Simulation summary

At the HSE06 level, Sr5Ti2N6 in C2/c shows a calculated smallest direct gap of 2.58 eV, a bandgap calculated with spin–orbit coupling (SOC) of 2.58 eV, a density of 4.29 g/cm^3 and a signed distance to the hull of all other phases (positive above) of 29 meV per atom.
According to HSE06, Cu2CdGeSe3S in Cm has a calculated smallest direct gap of 1.06 eV and a bandgap calculated with spin–orbit coupling (SOC) of 1.01 eV.
At the HSE06 level, the potassium zinc arsenide KZnAs in P4/nmm, #129 shows a calculated smallest direct gap of 0.83 eV.
At the r2SCAN+rVV10 level, K2SiAs2 in Ibam, #72 shows a calculated smallest direct gap of 1.61 eV.
At the HSE06 level, stannite CuZn2InS4 in I-42m, #121 shows a calculated smallest direct gap of 2.05 eV.
At the HSE06 level, the lanthanum yttrium oxide La3YO6 in R-3, #148 shows a calculated smallest direct gap of 5.40 eV, a bandgap calculated with spin–orbit coupling (SOC) of 5.37 eV, a density of 5.75 g/cm^3 and a signed distance to the hull of all other phases (positive above) of 1 meV per atom.
At the HSE06 level, post-titanite CaGe2O5 shows a calculated smallest direct gap of 4.88 eV and a bandgap calculated with spin–orbit coupling (SOC) of 4.88 eV.
At the HSE06 level, the lithium aluminum chloride Li5AlCl8 in Cmmm, #65 shows a calculated smallest direct gap of 6.88 eV.
According to HSE06, Cu2InBSe4 in I-4, #82 has a calculated smallest direct gap of 1.75 eV.
According to r2SCAN, the nickel tungsten oxide NiWO4 in Cmmm, #65 has a calculated smallest direct gap of 0.66 eV. In experiments on NiWO4 (P2/c), the smallest direct gap is 3.0 eV (nanostructure, UV-Vis-NIR absorbance).
According to HSE06, the copper mercury indium selenide CuHg2InSe4 in Cm, #8 has a calculated smallest direct gap of 0.24 eV, a bandgap calculated with spin–orbit coupling (SOC) of 0.19 eV, a density of 6.85 g/cm^3 and a signed distance to the hull of all other phases (positive above) of 24 meV per atom.
At the HSE06 level, Cu4ZrS4 in I-42m shows a calculated smallest direct gap of 2.91 eV and a bandgap calculated with spin–orbit coupling (SOC) of 2.73 eV.
At the HSE06 level, BaTiN2 in Cmce shows a calculated smallest direct gap of 2.26 eV and a bandgap calculated with spin–orbit coupling (SOC) of 2.26 eV.
According to HSE06, Ag2AlBS4 in I-4, #82 has a calculated smallest direct gap of 3.42 eV and a bandgap calculated with spin–orbit coupling (SOC) of 3.23 eV.
At the HSE06 level, the strontium cobalt tantalum oxide Sr4CoTaO8 in Cmmm, #65 shows a calculated smallest direct gap of 3.85 eV.
According to HSE06, the lanthanum indium oxide La3InO6 in Cmc21, #36 has a calculated smallest direct gap of 4.41 eV.